At the Boltzmann equation in r2SCAN+rVV10 level, K2PdSe2 [Immm] shows an off-diagonal share of the lattice thermal conductivity at room temperature from r2SCAN Boltzmann transport of 2.91 %, a κL,max/κL,min at room temperature (r2SCAN, BTE) of 3.03, a lowest directional κL at room temperature (r2SCAN, phonon BTE) of 1.69 W/(m·K), an average frequency-normalised phonon linewidth at room temperature (Boltzmann transport, r2SCAN) of 2.17 % and a r2SCAN BTE lattice thermal conductivity at room temperature, averaged over x, y and z of 2.85 W/(m·K). At the r²SCAN level, tetragonal In2TeS4 [No. 87] shows a cell volume per atom of 26.7 A^3/atom. According to TASK, zincblende aluminum arsenide [No. 216] has a calculated energy difference ΔEg between the smallest direct and fundamental band gaps in TASK of 1.27 eV. According to HSE06, orthorhombic Cu2SiO3 [No. 36] has a calculated direct gap Eg^dir of 3.21 eV. At the r²SCAN level, tetragonal Fe3Co4Si [No. 139] shows a bulk modulus B0 of 209 GPa. At the r2SCAN, quasi-harmonic to first order level, trigonal ZrAl4C4 [No. 164] shows a mean linear thermal expansion coefficient at room temperature from r2SCAN of 6.1 ppm/°C, a mean linear CTE (300–1000 K, r2SCAN) of 7.77 ppm/°C, a mode-averaged Grüneisen parameter at room temperature calculated with the r²SCAN functional of 1.38 and an αV BT (300 K, r²SCAN) of 3.32 MPa/K. At the r²SCAN level, the (0 0 1) surface of monoclinic Ba11Cd8Bi14 [No. 12] shows a surface energy σ of 0.46 J m⁻². According to vdW-DF-cx, monoclinic TeSe4I [No. 12] has a heat of formation of 0.11 eV per atom. At the r²SCAN level, hexagonal ThMgCd4 [No. 191] shows a cell volume per atom of 23.9 A^3/atom. When MnPt (P4/mmm) is measured, the volume is 13.79 Å³/atom (diffraction). According to revTPSS, MnPt [P4/mmm] has a cell volume per atom of 14.1 A^3/atom. According to r²SCAN, the (0 0 1) surface of tetragonal Pd5TlP [No. 123] has a surface energy σ of 1.16 J m⁻². According to r²SCAN, hexagonal MgRh6P4 [No. 187] has a bulk modulus B0 of 222 GPa.